PET-OMAD-S (machine-learned potential) predicts that Nb₅TaP₆ (Imm2) ((010) plane strained biaxially by +1.2%) has an atomic volume of 15.8 Å³ per atom.
DFT-LDA gives ordered MgS₀.₂Te₀.₈ (R3m) a formation energy of -0.90 eV atom⁻¹.
PBE+U predicts that Al₃NiO₆ (Pc) has an a of 5.258 Å, a cell length b of 4.852 Å, a unit cell dimension c of 7.081 Å and an interaxial angle β in the conventional cell of 95.70 °.
PBE+D3(BJ) predicts that ordered W₀.₅Mo₀.₅Te₂ (Cm) (external pressure of 4 GPa) has a maximum distance from Te to its first-shell neighbors of 2.707 Å and a volume change of -6.504 %.
rSCAN gives a sheet of MoCrO₆ (biaxially strained in plane by -1%) (remark: doubtful) an EA of 7.64 eV.
BLYP predicts that GaInO₃ (R-3) has an atomic volume of 12.2 Å³ per atom. Experiment gives GaInO3 (P63/mmc) a volume of 11.42 Å³/atom (diffraction).
GLLB-SC gives cubic ZrBaO₃ (Pm-3m) ((001) in-plane biaxial strain of -2.25%, no out-of-plane cell relaxation) a calculated band gap of 6.19 eV. Measurements on unstrained ZrBaO3 (perovskite, Pm-3m) find a band gap of 5.0 eV (powder, optical spectroscopy).
DFT-LDA predicts that W₂SrBaO₈ (I-4) (remark: without LO-TO splitting) has a highest-frequency Γ mode without LO–TO splitting of 935 cm⁻¹.
PET-OMat-S (machine-learned potential) gives NbZrN₂ (P-6m2) (remark: without LO-TO splitting) a highest-frequency Γ mode without LO–TO splitting of 632 cm⁻¹.
r²SCAN gives ordered Nb₀.₂₅Ta₀.₇₅ (Cmmm) a density of 14.58 g/cm³, an average nearest-neighbour interatomic distance of 2.861 Å, an a of 3.309 Å, a cell length b of 4.684 Å, a unit cell dimension c of 9.341 Å and a d_avg (Ta site to first-shell neighbours) of 3.012 Å.
r2SCAN+D3(BJ) predicts that Sn₄S₃Se₄Te (P3m1) has an a of 3.791 Å, a unit cell dimension c of 24.80 Å, a density of 5.458 g/cm³, an average nearest-neighbour interatomic distance of 2.673 Å, a shortest S nearest-neighbour distance of 2.610 Å and a maximum distance from S to its first-shell neighbors of 2.613 Å.
MS2 gives ordered ZnTe₀.₇₅S₀.₂₅ (Cm) (+3% axial strain along [010] at fixed cross-section) a calculated lowest direct bandgap of 0.857 eV.
GGA-PBEsol gives MoSeTe (P-6m2) (under +5.4% shear between [11-20] and [1-100]) (remark: doubtful: the gap is so narrow that the bands may be crossed or inverted) a calculated lowest direct bandgap of 0.539 eV.
GGA-PBEsol predicts that Al₅CuAg₄ (P-6m2) (-2.25% uniaxial deformation along [0001]) has a calculated band gap of 0.00 eV.
GGA-PBE predicts that Al₃InZn₂O₈ (R-3m) (remark: doubtful: it includes the strain energy of another functional's geometry) has a formation energy of -2.25 eV atom⁻¹.
PBE+D3(BJ) gives S (C2/m) a density of 3.116 g/cm³, an average nearest-neighbour interatomic distance of 2.357 Å, an a of 6.322 Å, a cell length b of 3.463 Å, a unit cell dimension c of 4.694 Å and an interaxial angle β in the conventional cell of 93.93 °. In experiments on S (rhombic α, Fddd), the density is 2.07 g/cm³ (293 K).